Computed values

According to r²SCAN+rVV10, wurtzite-type AlN with calcium substituted on 16.7% and vanadium on 8.33% of the cation sites (σ = 0, single SQS configuration, Al36Ca8V4N48) (remark: not checked against measurements) has a lattice constant a of 3.218 Å and a lattice constant c of 5.097 Å.
According to PBEsol, perovskite SrTiO3 with 7 Hf for Ti in 8 formula units (one quasi-random cell, stress-free, space group P-1, pseudocubic axes a ≤ b ≤ c) (remark: not checked against measurements) has a lattice constant a of 4.045 Å, a lattice constant b of 4.051 Å, a lattice constant c of 4.054 Å, a volume per formula unit of 66.43 Å³, a mean bond angle at the anions that join octahedra of 157.9 degrees and a largest deviation of a cell angle from 90° of 0.3 degrees.
At the PBEsol level, L10 PtZn [P4/mmm] shows a lattice constant a of 2.8349 Å and a lattice constant c of 3.4734 Å. Experimentally, PtZn (P4/mmm) has a = 2.864, c = 3.51 Å (diffraction).
According to PBEsol, hexagonal wurtzite AlN with a cation-site Zn fraction of 8.33% and an anion-site O fraction of 8.33% (σ = 0, single SQS configuration, Al44Zn4N44O4) (remark: not checked against measurements) has a lattice constant a of 3.121 Å and a lattice constant c of 5.002 Å.